Computed values

r2SCAN run on rhombohedral Pb₄GeSe₃Te₂ [#166], in the unit cell of Pb₄SnSe₃Te₂ (remark: doubtful) finished: orientationally averaged effective hole mass (harmonic average) = 0.134 mₑ
PBEsol run on tetragonal SnGe₂SiS₈ [#81], in the unit cell of SnGe₂SiSe₈ finished: mean NN distance = 2.226 angstrom, avg. NN distance at the S site (2 neighbors) = 2.279 angstrom
LDA run on trigonal Co₂AlIn [#164] finished: net magnetization = 0.07 Bohr magnetons per atom
PET-OMat-S (machine-learned potential) run on tetragonal Hf₅MnCo₄ [#123] finished: Voigt–Reuss–Hill shear modulus = 64.71 GPa, modulus of elasticity (Hill average) = 169.3 GPa, C11 = 256.8 GPa, C12 = 101.1 GPa, C13 = 94.70 GPa, C33 = 233.0 GPa
PBEsol+DMFT run on ZrRuSi [P4/nmm] finished: maximum dynamically screened moment of a d shell in the paramagnetic state = 0.000 μB, max. instantaneous d moment = 1.455 μB, mass enhancement m*/m = 1.053
r2SCAN run on orthorhombic TcPt₃O₆ [#65], (010) in-plane biaxial strain of -1.5% finished: average volume per atom = 11.1 Å^3/atom
r2SCAN-L run on Hf6CN2 [P-31m], -1% biaxial strain in the (10-10) plane finished: calculated bandgap = 0.00 eV
r2SCAN run on rhombohedral Hf₅W₂ [#166] (remark: doubtful: the cells may differ in a second way, such as a distortion that only some of them made, so their differences needn't come from the stated change) finished: electronic DOS in a window of about ±0.2 eV centered on the Fermi energy = 1.330 states/eV per atom, C11 = 164.5 GPa, C12 = 108.7 GPa, C13 = 85.21 GPa, C33 = 179.0 GPa, C44 = 30.55 GPa
CHGNet 0.3.0 (machine-learned potential) run on tetragonal Np [#129] (remark: doubtful: it relaxed to a cell whose proportions differ from the given one's by over 8%; without LO-TO splitting) finished: highest Γ-point phonon frequency = 130 cm^-1
r2SCAN-L run on tetragonal PdIn₂Br₄Cl₂ [#139], -1% [001] uniaxial strain finished: average volume per atom = 28.3 Å^3/atom
r2SCAN run on tetragonal CrPt₆Au [#123], alternating spin-up and spin-down (100) planes finished: electronic DOS in a window of about ±0.4 eV centered on the Fermi energy = 0.986 states/eV per atom, largest single-site spin moment (m_max) = 3.077 μB
PET-OMat-S (machine-learned potential) run on LaLuSb2 [P4/mmm] finished: C44 = 17.36 GPa, Poisson's ratio from the Hill-averaged bulk and shear moduli = 0.277, polycrystalline longitudinal elastic wave velocity v_l = 3.575 km/s, transverse wave speed c_T in a polycrystalline solid = 1.985 km/s, Debye characteristic temperature from elastic data = 207.6 K
TASK run on Be8CoIrAl2 [P-4m2], at 6 GPa finished: orientationally averaged effective hole mass (harmonic average) = 0.284 mₑ, median photon energy of the optical transitions = 3.457 eV
HSE06+D3(BJ) run on orthorhombic C₂N₂S₂Se [#62], under 0.5 GPa pressure finished: calculated bandgap = 3.24 eV
PBEsol run on hexagonal Mn₃Se₄ [#176] finished: formation energy from the elements = -0.38 eV atom⁻¹
PBEsol+SOC run on tetragonal FeCo₂Ge [#123] finished: net magnetization = 1.30 Bohr magnetons per atom; vs observed: FeCo2Ge (Fm-3m): saturation moment per atom 1.525 μB (polycrystal, magnetometry)
LAK run on tetragonal Ca₂AuCu₄As₃ [#115], (001) in-plane biaxial strain of +2.4% finished: electronic DOS in a window of about ±0.2 eV centered on the Fermi energy = 0.271 states/eV per atom
HSEsol+SOC run on trigonal Lu₃C₂ [#164] finished: calculated bandgap = 0.00 eV
HSE06 run on PbCd3S3Se [R3m], at 6 GPa finished: calculated bandgap = 1.92 eV
r2SCAN run on Ti5Ag3Ga2 [P3m1] finished: net magnetization = 0.12 Bohr magnetons per atom
HSE03 run on Mn4Ni5 [I4/mmm] (remark: not the ground state; doubtful) finished: electronic DOS in a window of about ±0.2 eV centered on the Fermi energy = 0.592 states/eV per atom
MACE-MPA-0 (machine-learned potential) run on orthorhombic ScIn₂S₄ [#74], strained +4.5% in shear between [100] and [001] finished: E_strain = 2.801 meV atom⁻¹, shear stress = 0.843 GPa
HSE06 run on rhombohedral Mg₂ZrGeO₆ [#146] finished: average volume per atom = 10.5 Å^3/atom
HISS run on MnFe3B4 [Pmm2] finished: calculated bandgap = 0.00 eV